Simulation summary

Calculations on KTlSeS (Ima2) (ε_[010] = +0.75%, uniaxial) with r2SCAN yield an a-axis lattice constant of 7.022 Å, a unit-cell parameter b of 8.060 Å, a unit-cell edge length c of 7.972 Å, a mass per unit volume of 5.218 g cm⁻³, an average nearest-neighbor distance of 2.817 Å and a min. Tl–1NN distance of 2.584 Å.

Calculations on Cd4MgS4Se (R3m) (+2.4% biaxial strain in the (11-20) plane, other dimensions held) with DSH yield a computed minimum direct band gap of 2.180 eV.

Calculations on RuCo2Ga3 (P4/mmm) with PBEsol yield an average DOS within approximately ±0.2 eV of the Fermi level of 0.501 states/eV per atom, a VRH shear modulus G of 96.11 GPa, a modulus of elasticity (Hill average) of 249.8 GPa, a c11 of 294.8 GPa, a c12 of 164.7 GPa and a c13 of 158.4 GPa.

With r2SCAN, we obtain for AlBP2 (R3m) (pressure: 3 GPa) a relative volume change of -2.582 %.

Calculations on Mg2PdIn (P4/mmm) with PBEsol yield an average DOS within approximately ±0.2 eV of the Fermi level of 0.319 states/eV per atom, a mean carrier speed at the Fermi energy of 10.07 10⁵ m/s, a VRH shear modulus G of 24.36 GPa, a modulus of elasticity (Hill average) of 65.91 GPa, a Drude ħω_p (rms average over x, y and z) of 7.338 eV and an ab-plane unscreened plasma frequency of 7.173 eV.

With rev-vdW-DF2, we obtain for K2PbBr4 (C2/m) (remark: doubtful: it relaxed to a cell whose proportions differ from the given one's by over 8%; without LO-TO splitting) a highest Γ-point phonon frequency of 137 1/cm.

With r2SCAN, we obtain for Ga2AlP2Sb (I-4m2) (pressure: 4.5 GPa) a volume of 22 Å3/atom.

With HSE06, we obtain for Hf2TiN2 (R-3m) (+1.12% shear strain between [0001] and [1-100]) (remark: doubtful: the average over energy may be far from the value at the Fermi level itself, and can even change the other way) an average DOS within approximately ±0.2 eV of the Fermi level of 0.270 states/eV per atom.

With PBEsol, we obtain for L12 FeCu3 (remark: not the ground state) an average DOS within approximately ±0.2 eV of the Fermi level of 1.606 states/eV per atom, a mean carrier speed at the Fermi energy of 1.497 10⁵ m/s, an electron spin polarization in an energy window around EF of -86.10 %, a VRH shear modulus G of 36.57 GPa, a modulus of elasticity (Hill average) of 102.1 GPa and a c11 of 180.1 GPa.

Calculations on Ta2AuAl (Cmm2) (fixed Ta2AuZn cell) with HSEsol+SOC yield an average DOS within approximately ±0.2 eV of the Fermi level of 0.344 states/eV per atom and a mean carrier speed at the Fermi energy of 5.388 10⁵ m/s.

With vdW-DF-cx, we obtain for KNaS (Pnma) a computed minimum direct band gap of 1.678 eV.

Calculations on Fe5Ga (C2/m) (+2.4% [010] uniaxial strain, lateral dimensions fixed) with LDA yield an average DOS within approximately ±0.2 eV of the Fermi level of 0.619 states/eV per atom, an electron spin polarization in an energy window around EF of -1.85 % and a maximum local spin moment of 2.339 μ_B.

With HSE06, we obtain for Zr2RuCo3 (R-3m) (remark: doubtful: the cells may be in different spin or electronic states, so their differences needn't come from the stated change) a formation energy of 0.1 eV per atom.

With r2SCAN, we obtain for PdAu2Zn2 (R-3m) ((0001) in-plane biaxial strain of -1.5%) an average DOS within approximately ±0.2 eV of the Fermi level of 0.209 states/eV per atom, a strain energy Es of 5.198 meV per atom and a mean in-plane stress (negative in compression) of -3.597 GPa.

With HSE06, we obtain for In2BiSbS6 (Pmn21) a computed minimum direct band gap of 2.190 eV.

Calculations on GaAl4Sb5 (Cm) with HSE06 yield a formation energy of -0.3 eV per atom.

With r2SCAN, we obtain for Sc3GaN4 (I4/mmm) (at 10 GPa) (remark: without LO-TO splitting) a highest Γ-point phonon frequency of 606 1/cm.

With PBEsol, we obtain for ZrAu (P4/nmm) a volume of 19 Å3/atom.

With PBEsol, we obtain for W3Pt6CoCu2 (Cmmm) a compression modulus of 262 GPa.

Calculations on Ca2Pd3Sb (R-3m) with r²SCAN+D3(BJ) yield an average DOS within approximately ±0.2 eV of the Fermi level of 0.460 states/eV per atom.

Calculations on AgAlTe2 (I-42d) with PET-OMat-S (machine-learned potential) yield an isotropic average of the lattice thermal conductivity tensor at 300 K of 1.439 W/(m·K), a κL perpendicular to c at 300 K of 1.482 W/(m·K), a κL along the c axis at 300 K of 1.353 W/(m·K) and a lattice thermal conductivity (κxx + κyy + κzz)/3 at 300 K with one isotope per element of 1.443 W/(m·K).

With HSE06, we obtain for Pt (R-3m) (remark: without LO-TO splitting) a highest Γ-point phonon frequency of 155 1/cm.

With TASK, we obtain for NaLiTa2S4 (P-3m1) a computed minimum direct band gap of 1.885 eV.

With PBEsol, we obtain for γ-TeO2 (P212121) (+1.5% shear strain between [010] and [001]) a computed minimum direct band gap of 3.019 eV. When unstrained TeO2 (alpha-TeO2 (paratellurite), P41212) is measured, the smallest direct gap is 3.79 eV (powder, diffuse reflectance spectroscopy).